First-principles data

Li4Au2PbSn (R3m, #160) / DFT (PBEsol) / formation energy: -0.5 eV per atom
ScPb2NbO6 (Amm2, #38) / vdW-DF / volume per atom: 15 A^3/atom
Sc5AlN6 (R3, #146) / MACE-MPA-0 (machine-learned potential) (remark: doubtful) / bulk modulus B: 160 GPa
Na3ScAs2 (Cmmm, #65), at 8 GPa / DFT (r2SCAN) / volume per atom: 24 A^3/atom
Pb3SeTe2 (P-3m1), at 2 GPa / PET-OMat-S (machine-learned potential) / volume per atom: 32 A^3/atom
ordered Sn0.75Si0.25C (Amm2, #38), Imm2 order / DFT (PBE) / hole eff. mass (directional harmonic avg.): 0.275 m_e / Hill shear modulus: 97.15 GPa / Young's modulus (Voigt–Reuss–Hill average): 236.6 GPa / highest zone-center phonon frequency of the computed cell: 690.5 cm^-1 / total-energy difference E − E(ordered P-43m): 32.96 meV per atom
GeBiSbSe4 (R3m) / rev-vdW-DF2 / crystallographic density Dx: 6.736 g/cm^3 / mean NN distance: 2.804 angstrom / unit-cell parameter a: 4.003 angstrom / unit cell dimension c: 38.34 angstrom / average first-shell bond length around the Se site: 2.882 angstrom
HfTiV2O8 (C222), -1.5% biaxial strain in the (010) plane / DFT (PBEsol) / N(E) within ~0.4 eV of EF: 0.420 states/eV per atom / spin polarization near the Fermi level: 89.48 % / largest on-site spin moment: 0.962 μB / strain energy per atom: 4.980 meV per atom / mean in-plane stress σ∥ (positive = tensile): -4.352 GPa
alpha-NiS (P63/mmc, #194), +3.6% biaxial strain in the (0001) plane / DFT (r2SCAN) (remark: without LO-TO splitting) / highest optical phonon frequency at Γ: 282 cm^-1; vs lab value: unstrained NiS (R3m): highest zone-centre phonon = 370 cm⁻¹ (Raman)
CsNaF2 (P4/mmm) / DFT (PBE) / wavenumber of the lowest-lying optical phonon at the Brillouin zone centre (negative if imaginary): -163.5 cm^-1 / ε∞ (isotropic average): 2.123
Cs2Ge2Cl3Br3 (Cm, #8), +2.4% biaxial strain in the (001) plane / DFT-LDA / volume per atom: 31 A^3/atom
PtSe2, sheet / DFT (PBE) / calculated minimum direct band gap: 1.539 eV
AgNbO3 (C2/m, #12) / WC / volume per atom: 16 A^3/atom; vs lab value: AgNbO3 (Pbcm): volume = 12.15 Å³/atom (292 K, diffraction)
LiZnSb (P4/nmm, #129), +1.5% biaxial strain in the (100) plane, other dimensions held / DFT (PBE) / strain energy per atom: 1.369 meV per atom
PbHgZn2Te4 (Cm, #8), on the lattice of CdHgZn2Te4 / DFT (PBEsol) / calculated bandgap: 0.0 eV
LaLuSc2O6 (I-42m, #121) / DFT (r2SCAN) / crystallographic density Dx: 6.582 g/cm^3 / mean NN distance: 2.121 angstrom / unit-cell parameter a: 5.609 angstrom / unit cell dimension c: 8.016 angstrom / average Sc-site bond length (6 nearest neighbors): 2.062 angstrom
SrAg5 (P6/mmm) / DFT (PBEsol) / formation energy: -0.2 eV per atom
PbSnP2 (R3m, #160), +3% biaxial strain in the (0001) plane / PBE+D3(BJ) / strain energy per atom: 12.53 meV per atom / mean in-plane stress σ∥ (positive = tensile): 2.146 GPa
CoSe (P63/mmc, #194), on the lattice of CrSe / DFT (PBEsol) / N(E) within ~0.2 eV of EF: 1.167 states/eV per atom / mean Fermi velocity ⟨vF⟩: 2.277 10⁵ m/s / spin polarization near the Fermi level: -41.50 % / largest on-site spin moment: 0.896 μB
ordered WS0.5Se1.5, sheet / HSE06@PBE / calculated bandgap: 2.2 eV
half-Heusler LiZnAs (F-43m, #216) / r²SCAN+D3(BJ) / average electron effective mass: 0.09 m_e
Ti3Ta3Al2C4 (P-3m1) / rev-vdW-DF2 / volume per atom: 13 A^3/atom
LaCuSTe (P21/c, #14), +0.75% biaxial strain in the (010) plane / CHGNet 0.3.0 (machine-learned potential) / volume per atom: 24 A^3/atom; vs lab value: unstrained LaCuSTe (P21/c): volume = 23.46 Å³/atom (153 K, diffraction)
Dy3Cr6Zn2 (I-42m, #121) / DFT (PBE) / volume per atom: 18 A^3/atom
ordered AlSb0.5As0.5 (P-4m2, #115) / DFT (PBE) (remark: without LO-TO splitting) / highest optical phonon frequency at Γ: 348 cm^-1
ScGaO3 (C2/m, #12) / DFT (PBE) / formation energy: -2.6 eV per atom
InScAl2N4 (P3m1), at 3 GPa / DFT (r2SCAN) / calculated bandgap: 2.1 eV
3R-InSe / r²SCAN+D3(BJ) (remark: doubtful: it includes the strain energy of another functional's geometry) / energy relative to the P63/mmc phase: 0.02 meV per atom
Mg5SSe3Te (Imm2, #44) / DFT (PBE) (remark: doubtful) / hole eff. mass (directional harmonic avg.): 0.714 m_e
alpha-Ti, +1.5% uniaxial strain along [1-100] / DFT-LDA / N(E) within ~0.2 eV of EF: 1.076 states/eV per atom / strain energy per atom: 1.022 meV per atom / uniaxial stress (tension positive): 1.328 GPa
PbSb2O6-type SrSb2O6 / DFT (PBEsol) / crystallographic density Dx: 5.412 g/cm^3 / mean NN distance: 2.066 angstrom / unit-cell parameter a: 5.304 angstrom / unit cell dimension c: 5.378 angstrom / average Sr-site bond length (6 nearest neighbors): 2.540 angstrom; vs lab value: a = 5.272, c = 5.366 Å
GeGa2Te4 (I-4m2, #119) / WC (remark: doubtful: it includes the strain energy of another functional's geometry) / formation energy: -0.1 eV per atom